Calculated properties

* Rh2Sn in Pnma, +2% uniaxial strain along [010]: DFT-r2SCAN lattice constant a 5.515 Å, lattice constant b 4.312 Å, lattice constant c 7.996 Å, density 11.34 g/cm³, mean distance to the nearest neighbour 2.665 Å, shortest distance from Sn to its first shell of neighbours 2.647 Å [experimental value: Rh2Sn (Pnma): a = 5.52, b = 4.221, c = 8.209 Å (diffraction, on the paper's own axes)]